{"formula": "InGaP2", "sg": "P3m1", "case": "neutral P vacancy (next to 3 Ga and 1 In), 36-atom cell", "xc": "r2SCAN meta-GGA", "mean radial shift ⟨Δr⟩ of the defect's first neighbours (negative if inward) [Å]": -0.128, "largest displacement of a host atom [Å]": 0.783}
{"formula": "CuMgPd₂", "sg": "P4/mmm", "xc": "mBEEF", "density of electronic states g(E) within roughly 0.4 eV on either side of the Fermi level [states/eV per atom]": 0.253}
{"formula": "Nb2CrCo", "sg": "P4/mmm", "xc": "DFT (PBEsol)", "density of electronic states g(E) within roughly 0.4 eV on either side of the Fermi level [states/eV per atom]": 0.985, "Voigt–Reuss–Hill shear modulus [GPa]": 58.03, "Young's modulus (Voigt–Reuss–Hill average) [GPa]": 160.3, "C11 [GPa]": 345.5, "C12 [GPa]": 179.9, "C13 [GPa]": 154.0}
{"formula": "O₅SiZn₂", "sg": "Cm", "case": "Al_{Zn} defect, site fraction 1/8", "xc": "SOGGA", "total spin moment per cell [Bohr magnetons]": 1.001, "largest atomic spin magnetic moment [Bohr magnetons]": 0.530}
{"formula": "Al₃Zr", "sg": "C2/m", "case": "Sc_{Zr} defect, site fraction 1/8", "xc": "r2SCAN meta-GGA", "substitution energy [eV]": 0.27}
{"formula": "CuH₂O₆Se₂", "sg": "P2₁/c", "case": "Bi_{Cu} defect, site fraction 1/4", "xc": "r2SCAN meta-GGA", "remark": "not the ground state", "a-axis length [Å]": 5.957, "lattice parameter b [Å]": 7.648, "unit-cell parameter c [Å]": 8.452, "mean dopant–neighbour distance over the 4 closest atoms [Å]": 2.316, "volume change per atom [%]": 6.647}
{"formula": "BiGaPd₂Ti₂", "sg": "I4̄2d", "case": "Ti_{Pd}⁰ defect, 24 atoms/cell", "xc": "r2SCAN meta-GGA", "remark": "doubtful: the moment doesn't fit the electron count, so bands are partly filled on this k-mesh", "total spin moment per cell [Bohr magnetons]": 4.332, "largest atomic spin magnetic moment [Bohr magnetons]": 1.246}
{"formula": "Ruddlesden-Popper Ba2ZrO4", "sg": "I4/mmm", "case": "Sc substituting for Ba, 1 in 10", "xc": "SOGGA", "remark": "doubtful: it includes the strain energy of another functional's geometry", "substitution energy [eV]": 1.41}
{"formula": "NiAs-type SeTi", "sg": "P6₃/mmc", "case": "(112̄0) surface plane, 6.7-Å-thick slab", "xc": "DFT (PBEsol)", "surface energy σ [J m-2]": 1.12}
{"formula": "Pd2Ge3", "sg": "Pnma", "xc": "r2SCAN+rVV10", "E_f [eV/atom]": -0.27}
{"formula": "Ag₅CuMg₂", "sg": "Pbam", "case": "Mgᵢ⁰ defect, 32 atoms/cell", "xc": "AM05", "density of electronic states g(E) within roughly 0.4 eV on either side of the Fermi level [states/eV per atom]": 0.271}
{"formula": "monoclinic LaNbO₄", "xc": "HSE06 hybrid DFT", "remark": "doubtful: the cell's symmetry or starting geometry may have kept it from a lower structure", "calculated maximum bandgap in the neighbourhood of the Fermi energy [eV]": 5.843, "calculated highest occupied to lowest unoccupied eigenvalue gap [eV]": 5.843, "experimental value": "optical gap = 4.35 eV (from a fit that allows for excitons, at an unstated temperature, by diffuse reflectance, on a powder)"}
{"formula": "Ga₃Y₂Zn", "sg": "P3m1", "case": "(112̄0) surface plane, 8.7-Å-thick slab", "xc": "BEEF-vdW", "workfunction [eV]": 4.22}
{"formula": "IrPt₈", "sg": "I4/mmm", "case": "(110) surface plane, 5.9-Å-thick slab", "xc": "HISS", "calculated band gap [eV]": 0.00}
{"formula": "double perovskite BiCl₆Cs₂Na", "case": "V_{Cl}⁰ defect, 30 atoms/cell", "xc": "r2SCAN meta-GGA", "total spin moment per cell [Bohr magnetons]": 1, "largest atomic spin magnetic moment [Bohr magnetons]": 0.351}
{"formula": "AsBaGeP", "sg": "I2₁2₁2₁", "xc": "r2SCAN meta-GGA", "crystallographic density D_x [g/cc]": 4.816, "mean distance to the closest neighbouring atom [Å]": 2.598, "a-axis length [Å]": 7.291, "lattice parameter b [Å]": 7.391, "unit-cell parameter c [Å]": 8.084, "mean P–neighbor distance (2 nearest neighbors) [Å]": 2.346}